Simulation summary

Calculations on Mn2BiSbO6 (Cmcm, no. 63) with PBE+U yield a magnetic moment per atom of 0.00 μ_B/atom.
With revPBE, we obtain for FeNi3 (I4/mmm, no. 139) a magnetic moment per atom of 1.15 μ_B/atom. When FeNi3 (Pm-3m) is measured, the saturation moment per atom is 1.183 μB (magnetic induction).
With HSEsol, we obtain for a free-standing 2D crystal of CoBrCl a magnetic moment per atom of 1.00 μ_B/atom.
Calculations on V2ZrSSe5 (P3m1, no. 156) (-3.6% biaxial strain in the (0001) plane) with PBE+D3(BJ) yield a magnetic moment per atom of 0.15 μ_B/atom.